First-principles data

Within r2SCAN meta-GGA, orthorhombic USc₂O₅F₂ (Cmmm, No. 65) is found to have a V/N of 15.2 Å3/atom.
orthorhombic TmLiO₂ (Pnma, No. 62) was studied in r2SCAN meta-GGA, where its V/N equals 11.7 Å3/atom.
trigonal Li₂HF (P3m1, No. 156) was studied in r2SCAN meta-GGA, where its V/N equals 9.9 Å3/atom.
hexagonal SnRh₂Li (P6₃/mmc, No. 194) was studied in r2SCAN meta-GGA, where its V/N equals 15.9 Å3/atom.
Within r2SCAN meta-GGA, ScZrON (P4/mmm) is found to have a V/N of 11.6 Å3/atom.
tetragonal TaOCl₃ (P4₂/mnm, No. 136) was studied in r2SCAN meta-GGA, where its V/N equals 24.4 Å3/atom.
Within HSE06+D3, LiMgGa3As4 (P63mc) is found to have a V/N of 20.9 Å3/atom.
T2-Ta₅SiB₂ (I4/mcm, No. 140) was studied in r2SCAN meta-GGA, where its V/N equals 13.9 Å3/atom.
tetragonal BiNaCs₂Br₆ (I4/m, No. 87) was studied in r2SCAN+rVV10, where its V/N equals 36.2 Å3/atom.
Within DFT (PBE), rhombohedral GaPdO₂ (R3̄m, No. 166) is found to have a V/N of 11.7 Å3/atom.
trigonal Mn₄Ca₂As₃P (P3̄m1, No. 164) was studied in r2SCAN+rVV10, where its V/N equals 20.8 Å3/atom.
orthorhombic PbSr₂ (Pnma, No. 62) was studied in r2SCAN meta-GGA, where its V/N equals 39.1 Å3/atom. Experimentally, it has a volume of 38.47 Å³/atom (diffraction).
Within r2SCAN+rVV10, rhombohedral Bi₂SiTe₄ (R3̄m, No. 166) is found to have a V/N of 31.8 Å3/atom.
LiCuThI6 (P3) was studied in vdW-DF-cx, where its V/N equals 36.2 Å3/atom.
tetragonal AuKSe₂ (P4/mbm, No. 127) was studied in r2SCAN+rVV10, where its V/N equals 26.9 Å3/atom. In experiments on it, the volume is 27.16 Å³/atom (diffraction).
Within r2SCAN meta-GGA, HfOS (R-3m) is found to have a V/N of 17.0 Å3/atom.